HSE06 gives potassium copper hafnium selenide (KCuHfSe$_3$) (space group P2$_1$/m) a computed E$_g$ of 1.08 eV. As measured, it has a band gap of 1.3 eV (powder, diffuse reflectance).

r²SCANh predicts that La2ZnHfO6 (space group P21/c) has a volume per atom of 13.2 Å3/atom.

the learned potential PET-MAD, at its own relaxed structure and not DFT's predicts that barium thorium tantalum oxide (BaThTa$_2$O$_8$) (space group Cm) has a MLIP-relaxed volume of 14.11 Å3/atom, a MLIP formation energy (MLIP-relaxed structures) of -3.462 eV per atom and a formation energy with respect to competing phases, with relaxations and energies from the same ML interatomic potential of 48 meV atom⁻¹.

r²SCAN predicts that La2NiFeO6 (space group P21/c) has a heat of formation of -2.63 eV per atom.

r²SCAN gives barium lutetium zirconium nitride (BaLu$_3$ZrN$_5$) (space group P2$_1$/m) a magnetic moment of 0.00 μB per atom.

PBE predicts that Ba$_2$LaSbO$_6$ (space group C2/m) has a volume per atom of 16.5 Å3/atom.

HSE06 gives CaHgO2 (space group R-3m) a heat of formation of -1.77 eV per atom.

PBE gives thorium nickel germanide (ThNiGe) (space group P6$_3$mc) a density of 9.96 g/cm³, a formation energy with respect to competing phases of -104 meV atom⁻¹, a cohesive energy of 5.71 eV per atom and a D(E$_F$) of 0.36 per eV per atom.

r²SCAN predicts that TiZnGa$_2$ intermetallic (space group P4$_2$/mmc) has a heat of formation of -0.41 eV per atom.

r²SCAN gives magnesium platinum silicide (Mg$_2$PtSi) (space group P6$_3$/mmc) a heat of formation of -0.67 eV per atom.

r²SCAN+U gives tetragonal barium titanium molybdenum oxide (Ba2TiMoO6) (space group I4/mmm) a shear elastic modulus of 92.4 GPa and an elastic modulus (E) of 236 GPa.

r²SCAN+rVV10 gives SrCaMn4N4 (space group P-3m1) a highest magnetic moment on any atom of 3.42 Bohr magnetons, a saturation magnetization of 0.00 T and a lowest energy among non-FM spin configurations, referenced to FM of -631 meV per magnetic atom.

HSE06 gives lithium gallium sulfide (Li$_5$GaS$_4$) (space group P2$_1$/m) a computed direct gap E$_g$^dir of 4.18 eV.

HSE06 predicts that Ruddlesden-Popper strontium orthotitanate (space group I4/mmm) has a magnetic moment of 0.00 μB per atom.

r²SCAN gives zirconium osmium boride (Zr$_2$OsB$_6$) (space group Pbam) (NM calculation) a heat of formation of -0.75 eV per atom.

r²SCAN+rVV10 predicts that CsRb2As (space group P-3m1) has a computed E$_g$ of 0.19 eV.

HSE06 predicts that silver aluminum chloride (AgAl$_2$Cl$_7$) (space group P2/c) has a computed E$_g$ of 5.38 eV.

r²SCAN+rVV10 predicts that NaLaS2 (space group P-3m1) has a heat of formation of -2.04 eV per atom.

r²SCAN+rVV10 gives dolerophanite (copper oxysulfate) a volume per atom of 11.7 Å3/atom. As measured, it has a volume of 11.94 Å³/atom (diffraction).

r²SCAN predicts that sodium cadmium silicide (Na$_2$CdSi) (space group P6$_3$/mmc) has a volume per atom of 24.8 Å3/atom.

r²SCAN gives LaNiIr$_4$ intermetallic (space group P$\bar{6}$m2) a heat of formation of -0.41 eV per atom.

r²SCAN gives LuMn2 (space group Cmcm) a highest magnetic moment on any atom of 3.58 Bohr magnetons, a saturation magnetization of 0.01 T, a Fermi-level spin polarization magnitude of 29 % and a lowest energy among non-FM spin configurations, referenced to FM of -259 meV per magnetic atom.

r²SCAN predicts that CeNi$_2$Zn intermetallic (space group R$\bar{3}$m) has a volume per atom of 15.3 Å3/atom. In experiments on CeNi2Zn (P63/mmc), the volume is 15.09 Å³/atom (293 K, diffraction).

PBE gives 8H-silicon carbide a density of 3.17 g/cm³, a formation energy with respect to competing phases of -204 meV atom⁻¹ and a cohesive energy of 6.41 eV per atom. Measurements on SiC (phase not stated) find a density of 3.22 g/cm³ (whisker) and a cohesive energy of 1185 kJ/mol.